Simulation summary

| compound | symmetry | case | experiment | functional | remark | result |
|---|---|---|---|---|---|---|
| MgAl2TiO6 | R3 | - | - | rigid-ion Morse (force field) | - | atomic volume 9.4 Å^3/atom |
| LiHfIrGe | F-43m | +3% shear strain between [001] and [110] | - | r2SCAN meta-GGA | - | static dielectric constant 25.9 |
| CsS2V | C2/c | - | - | r2SCAN meta-GGA | - | maximum local spin moment 0.000 μB |
| CdI2-type Te2Zr | - | +3% uniaxial strain along [1-100] | - | r²SCAN+D3(BJ) | - | atomic volume 31.3 Å^3/atom |
| Ga3La | Pmmn | - | - | r²SCAN+SOC | - | atomic volume 21.6 Å^3/atom |
| AlHg2NaS4 | I-42m | - | - | SOGGA11-X | - | theoretical band gap 3.73 eV |
| O4SbW | Pnc2 | on the lattice of WBiO4 | - | HSE12s | - | electronic density of states near the Fermi level (within about 0.4 eV) 0.237 states/eV per atom |
| Ga2S2Te | I4_1md | - | - | evGW0@PBEsol | - | theoretical band gap 3.45 eV |
| AsLi4P3Zn4 | Cm | - | - | DFT (PBEsol) | - | atomic volume 15.1 Å^3/atom |
| AgEr2Pd | P4/mmm | - | - | HSE06 hybrid DFT | - | magnetic moment 1.58 μB/atom |
| AcO6ScTe | P312 | -2% uniaxial strain along [0001] | - | DFT (PBEsol) | without LO-TO splitting | highest-frequency Γ mode without LO–TO splitting 685 cm^-1 |
| BiCaI6K | P312 | +1.6% biaxial strain in the (0001) plane, other dimensions held | - | HSE06 hybrid DFT | - | theoretical minimum direct band gap 3.692 eV |
| Ir2Pd3RuZn6 | Cmmm | - | - | PET-MAD-S 1.6 (machine-learned potential) | - | isotropic shear modulus μ (Hill approximation) 58.90 GPa; Hill-averaged Young's modulus 157.8 GPa; highest zone-center phonon frequency of the computed cell 228.6 cm^-1; Poisson's ratio (Voigt–Reuss–Hill average) 0.340; longitudinal sound velocity v_l (polycrystalline) 4.477 km/s; polycrystalline transverse sound velocity 2.206 km/s |
| Sb2V | I4/mcm | -2% biaxial strain in the (110) plane | unstrained Sb2V (I4/mcm): volume = 20.18 Å³/atom (293 K, diffraction) | r2SCAN meta-GGA | - | atomic volume 19.5 Å^3/atom |
| Hg4SSe2Te | R3m | - | - | HSE06 hybrid DFT | - | theoretical band gap 0.00 eV |
| C3Hf2Nb | P-3m1 | -0.8% uniaxial strain along [0001] | - | DFT (PBEsol) | - | atomic volume 11.7 Å^3/atom |
| CaCuMg | I4mm | - | - | DFT (PBEsol) | - | basal-plane resistivity scaling figure of merit (ρ_0λ) 12.17 10⁻¹⁶ Ω m²; ρ × λ parallel to the c axis 12.90 10⁻¹⁶ Ω m²; Poisson's ratio (Voigt–Reuss–Hill average) 0.258; longitudinal sound velocity v_l (polycrystalline) 4.718 km/s; polycrystalline transverse sound velocity 2.696 km/s; Debye temperature (elastic) 319.8 K |
| AsNaSn | P3m1 | - | - | HSE06 hybrid DFT | - | electron effective mass 0.23 mₑ |
| AlGa2Y6Zn3 | Immm | +1.2% uniaxial strain along [001] | - | HSE06 hybrid DFT | - | atomic volume 23.1 Å^3/atom |
| BiSSbSe2 | C2/m | - | - | r²SCAN+D3(BJ) | - | theoretical band gap 0.25 eV |
| RuPtCuAl | F-43m | - | - | DFT (PBEsol) | - | B_0 225 GPa |
| H | Pa-3 | - | H2 (solid, P63/mmc): band gap = 15.0 eV (solid molecular hydrogen) | RS-DDH | - | theoretical minimum direct band gap 15.45 eV |
| TiTa | Imma | - | - | SOGGA | - | electronic density of states near the Fermi level (within about 0.2 eV) 1.848 states/eV per atom; average v_F 2.960 10⁵ m/s |
| Mg2Zn3Se5 | I-4m2 | - | - | PET-OMAD-S (machine-learned potential) | - | ΔE_f -0.88 eV/atom |
| B3CLa2 | Imm2 | - | - | r2SCAN meta-GGA | without LO-TO splitting | highest-frequency Γ mode without LO–TO splitting 725 cm^-1 |
| GeSi5Sn4 | I-4m2 | - | - | TASK | - | reciprocal of the direction-averaged inverse hole effective mass 0.131 mₑ |
| BiO12Y6 | R-3 | -4.5% biaxial strain in the (11-20) plane | - | MACE-MPA-0 (machine-learned potential) | - | strain energy E_s 43.67 meV/atom; half-trace of the in-plane stress tensor (compression negative) -11.20 GPa |
| CoIr3Ta2 | R-3m | - | - | AM05 | - | atomic volume 14.7 Å^3/atom |
| Ca2YMg3 | P4/mmm | - | - | DFT (PBEsol) | - | atomic volume 28.9 Å^3/atom |
| HgTe6Zn5 | P3m1 | - | - | WC | - | ΔE_f -0.35 eV/atom |
| Pt4S7Te | R3m | - | - | r2SCAN meta-GGA | - | elastic stiffness coefficient c33 111.1 GPa; elastic stiffness coefficient c44 28.09 GPa; Poisson's ratio (Voigt–Reuss–Hill average) 0.286; longitudinal sound velocity v_l (polycrystalline) 3.653 km/s; polycrystalline transverse sound velocity 1.998 km/s; Debye temperature (elastic) 237.5 K |
| C16 Zr2Ni | I4/mcm | - | - | LAK | - | electronic density of states near the Fermi level (within about 0.4 eV) 1.024 states/eV per atom |